HSE06 run on TiCoCu (Cmcm) (remark: without LO-TO splitting) finished: highest phonon wavenumber at q = 0 (without LO–TO splitting) = 312 cm⁻¹
PBEsol run on Ta4W (R-3m) (remark: without LO-TO splitting) finished: highest phonon wavenumber at q = 0 (without LO–TO splitting) = 175 cm⁻¹
MACE-MPA-0 (machine-learned potential) run on VRhSb (F-43m) (remark: without LO-TO splitting) finished: highest phonon wavenumber at q = 0 (without LO–TO splitting) = 181 cm⁻¹
r²SCAN run on Co2RuSi2 (I4/mmm), +1% biaxial strain in the (001) plane (remark: without LO-TO splitting) finished: highest phonon wavenumber at q = 0 (without LO–TO splitting) = 542 cm⁻¹
PBEsol run on RuAl₂ (Fddd), +0.75% uniaxial strain along [010] (remark: without LO-TO splitting) finished: highest phonon wavenumber at q = 0 (without LO–TO splitting) = 471 cm⁻¹
PBEsol run on Nb₂PtAl₃ (Cmmm), -1% biaxial strain in the (001) plane (remark: without LO-TO splitting) finished: highest phonon wavenumber at q = 0 (without LO–TO splitting) = 352 cm⁻¹
HSE06 run on Ir₅Tl (Cmmm) (remark: without LO-TO splitting) finished: highest phonon wavenumber at q = 0 (without LO–TO splitting) = 193 cm⁻¹
PET-OMat-S (machine-learned potential) run on Nb2Mo4IrPt (Pmmm) (remark: without LO-TO splitting) finished: highest phonon wavenumber at q = 0 (without LO–TO splitting) = 333 cm⁻¹
PBEsol run on Sr₂CN₂BrI (Cm), on the lattice of Ba2CN2BrI (remark: without LO-TO splitting) finished: highest phonon wavenumber at q = 0 (without LO–TO splitting) = 1973 cm⁻¹
PBEsol run on TiMnRhSn (F-43m) (remark: without LO-TO splitting) finished: highest phonon wavenumber at q = 0 (without LO–TO splitting) = 243 cm⁻¹
r²SCAN run on Na4AuHCl2 (P2/m) (remark: without LO-TO splitting) finished: highest phonon wavenumber at q = 0 (without LO–TO splitting) = 485 cm⁻¹
PBEsol run on MgCrF₆ (R-3) (remark: without LO-TO splitting) finished: highest phonon wavenumber at q = 0 (without LO–TO splitting) = 650 cm⁻¹
r2SCAN+D4 run on zinc blende aluminum arsenide, +2% biaxial strain in the (111) plane, other dimensions held (remark: without LO-TO splitting) finished: highest phonon wavenumber at q = 0 (without LO–TO splitting) = 350 cm⁻¹ [experiment: unstrained AlAs (zinc blende, F-43m): highest zone-centre phonon 363 cm⁻¹ (Raman)]
PBEsol run on InBP2 (R3m) (remark: without LO-TO splitting) finished: highest phonon wavenumber at q = 0 (without LO–TO splitting) = 719 cm⁻¹
HSE06 run on Mg3Nb2O8 (C2/m) (remark: without LO-TO splitting) finished: highest phonon wavenumber at q = 0 (without LO–TO splitting) = 874 cm⁻¹
HISS run on K₄Na₂PAs (P-6m2) (remark: without LO-TO splitting) finished: highest phonon wavenumber at q = 0 (without LO–TO splitting) = 177 cm⁻¹
HSE06 run on YBiV₂O₈ (I-4m2) (remark: without LO-TO splitting) finished: highest phonon wavenumber at q = 0 (without LO–TO splitting) = 920 cm⁻¹
PET-OMat-S (machine-learned potential) run on TaPd2Al (P4/mmm) (remark: without LO-TO splitting) finished: highest phonon wavenumber at q = 0 (without LO–TO splitting) = 280 cm⁻¹
rVV10 run on TeSe₂ (C2), -0.8% uniaxial strain along [010] (remark: doubtful: it relaxed to a cell whose proportions differ from the given one's by over 8%; without LO-TO splitting) finished: highest phonon wavenumber at q = 0 (without LO–TO splitting) = 166 cm⁻¹
r²SCAN run on Ga₃AlB₃N₇ (R3m) (remark: without LO-TO splitting) finished: highest phonon wavenumber at q = 0 (without LO–TO splitting) = 1212 cm⁻¹
HSE06 run on CoCr2SnO6 (R3) (remark: without LO-TO splitting) finished: highest phonon wavenumber at q = 0 (without LO–TO splitting) = 679 cm⁻¹
PBEsol run on Cu4Si (I4/m) (remark: without LO-TO splitting) finished: highest phonon wavenumber at q = 0 (without LO–TO splitting) = 276 cm⁻¹
PBEsol run on MoNiAl₂ (Fm-3m), +2% biaxial strain in the (001) plane (remark: without LO-TO splitting) finished: highest phonon wavenumber at q = 0 (without LO–TO splitting) = 322 cm⁻¹
MACE-MPA-0 (machine-learned potential) run on Ru₄NiPdAl₄ (Amm2), -0.5% uniaxial strain along [001] (remark: without LO-TO splitting) finished: highest phonon wavenumber at q = 0 (without LO–TO splitting) = 307 cm⁻¹
LDA run on AlSnTe₃ (P-31m) (remark: without LO-TO splitting) finished: highest phonon wavenumber at q = 0 (without LO–TO splitting) = 281 cm⁻¹
HSE06 run on WAlS₄ (Cmmm), +3.6% shear strain between [100] and [001] (remark: without LO-TO splitting) finished: highest phonon wavenumber at q = 0 (without LO–TO splitting) = 462 cm⁻¹
PBEsol run on B3PAsSb (Imm2) (remark: without LO-TO splitting) finished: highest phonon wavenumber at q = 0 (without LO–TO splitting) = 722 cm⁻¹
SevenNet-0 (machine-learned potential) run on PdAuSn (F-43m) (remark: without LO-TO splitting) finished: highest phonon wavenumber at q = 0 (without LO–TO splitting) = 140 cm⁻¹
PBEsol+SOC run on B2 LaZn (remark: without LO-TO splitting) finished: highest phonon wavenumber at q = 0 (without LO–TO splitting) = 122 cm⁻¹
PET-OMat-S (machine-learned potential) run on Al₃As₂Sb (P31m) (remark: without LO-TO splitting) finished: highest phonon wavenumber at q = 0 (without LO–TO splitting) = 348 cm⁻¹
r²SCAN run on Cu3Au-type HfIr₃, +1.5% shear strain between [001] and [110] (remark: without LO-TO splitting) finished: highest phonon wavenumber at q = 0 (without LO–TO splitting) = 177 cm⁻¹
MACE-MPA-0 (machine-learned potential) run on NaAlS₂ (R-3m) (remark: without LO-TO splitting) finished: highest phonon wavenumber at q = 0 (without LO–TO splitting) = 394 cm⁻¹